Computed values

At the r²SCAN level, LiCaBe2Si2 [P-3m1] shows a shear modulus of elasticity of 51 GPa and an elastic modulus (E) of 122 GPa. At the PBE level, YHSe [P-62m] shows a total magnetic moment per atom of 0.0 Bohr magnetons per atom. According to r²SCAN, Tb3ScS6 [R3] has a ρ of 4.86 g cm⁻³ and a formation energy with respect to competing phases of 38 meV atom⁻¹. According to r²SCAN, orthorhombic YBS3 [Pna2_1, #33] has an ε∞ (r2SCAN) of 6.20. According to HSEsol, cubic SrH2 [Fm-3m, #225] has a calculated energy band gap of 1.5 eV. According to r2SCAN+U, triclinic VFeO4 [P-1, #2] has a K0 of 97 GPa. In the lab, it shows a bulk modulus of 80 GPa (give or take 4, by x-ray diffraction under pressure, on a single crystal). At the PBEsol+DMFT at 600 K, paramagnetic level, tetragonal CoMg2F6 [P4_2/mnm, #136] (double counting: following, kelvin: 600) shows a DMFT band gap in the paramagnetic phase of 7.2 eV, a largest persistent on-site moment along one axis in the paramagnetic DMFT solution of 2.9 μ_B and a largest single-axis instantaneous local moment from dynamical mean-field theory of 2.95 μ_B. According to r²SCAN, trigonal Be2EuAs2 [P-3m1, #164] has a calculated energy band gap of 0.0 eV. According to r²SCAN, TlAgS [Pnma] has a ρ of 7.84 g cm⁻³ and a crystal binding energy relative to isolated atoms of 2.92 eV per atom. According to r²SCAN, orthorhombic FeRbS2 [Immm, #71] has an E_f of -1.1 eV per atom. At the PBE level, hexagonal Ir3ErB2 [P6/mmm, #191] shows a ρ of 15.75 g cm⁻³, a formation energy with respect to competing phases of -37 meV atom⁻¹ and a DOS at EF of 0.33 per eV per atom. As measured, Ir3ErB2 (C2/m) has a density of 16.16 g/cm³ (calculated from unit cell, X-ray diffraction). At the PBE level, triclinic Ti9O [P-1, #2] shows a total magnetic moment per atom of 0.0 Bohr magnetons per atom.